Simulation summary

A neutral Cd-on-Mg antisite (site 3 of 4) in Mg4CdSe5 (Cm) (30-atom cell, from the pure elements) was studied in r2SCAN, where its formation energy E_f equals 1.44 eV.
ZrScBC2 (No. 63) was studied in LDA (remark: doubtful: it includes the strain energy of another functional's geometry), where its energy of mixing ΔE_mix (reference states: Sc2BC2 and Zr2BC2, both in space group I4/mmm) equals -30.78 meV per atom.
Within r2SCAN, the (10-10) surface of C14 YOs2 (P63/mmc) (13.6 Å film) is found to have an electronic DOS in a window of about ±0.2 eV centered on the Fermi energy of 1.096 states/eV per atom.
A freestanding sheet of hexagonal graphite (carbon) (2-layer) was studied in r2SCAN, where its WF equals 4.35 eV. In the lab, C (P63/mmc) shows a work function of 4.8 eV (film, 7 layers, Kelvin probe force microscopy in ultra-high vacuum).
L12 Fe3Pt (Pm-3m) was studied in PBE (remark: doubtful), where its Fermi velocity averaged over the Fermi surface equals 3.070 10⁵ m/s.
Within HSE06@PBE, HfSe2 (hafnium diselenide) (No. 14) is found to have a computed energy gap of 1.39 eV. Experiment gives HfSe2 (P-3m1) a band gap of 1.1 eV.
Within EAM (force field), the (0001) facet of dhcp aluminum (No. 194) (7.0 Å slab) is found to have a surface energy σ of 0.85 J m-2. As measured, Al (Fm-3m) has a mean surface energy of 0.98 J/m².
The (110) surface of HfTi3N4 (P4/mmm) (8.7 Å film) was studied in PET-OMAD-S (machine-learned potential), where its surface energy σ equals 1.31 J m-2.